Computed values

At the HISS level, trigonal Mo<sub>4</sub>W<sub>3</sub>Nb<sub>2</sub> [P-3m1] shows a volume of 15.9 Å³/atom.
According to DFT-PBEsol, tetragonal Sn<sub>3</sub>PdBa [I4mm] has a volume of 26.4 Å³/atom.
At the DFT-HSE06 level, tetragonal Pd<sub>4</sub>ScCa<sub>2</sub>Ge<sub>3</sub> [P-4m2] shows a volume of 19.5 Å³/atom.
At the HSE06+D3 level, hexagonal tungsten(IV) selenide [P-6m2] (at 8 GPa) shows a volume of 19.5 Å³/atom. Experiment gives WSe2 (P63/mmc) at ambient pressure a volume of 20.26 Å³/atom (diffraction).
At the DFT-r2SCAN level, monoclinic Lu<sub>2</sub>C<sub>2</sub>N<sub>4</sub>O [C2/c] shows a volume of 11.3 Å³/atom.
According to MS2, trigonal W<sub>2</sub>Si [P-31m] (+2% biaxial strain in the (0001) plane) has a volume of 17.6 Å³/atom.
At the SevenNet-0 (machine-learned potential) level, BaMnAs2 [I4/mmm] (at 1.5 GPa) shows a volume of 23.8 Å³/atom.
At the DFT-PBEsol level, tetragonal Cu<sub>2</sub>SrSiS<sub>4</sub> [P-42c] shows a volume of 20.6 Å³/atom.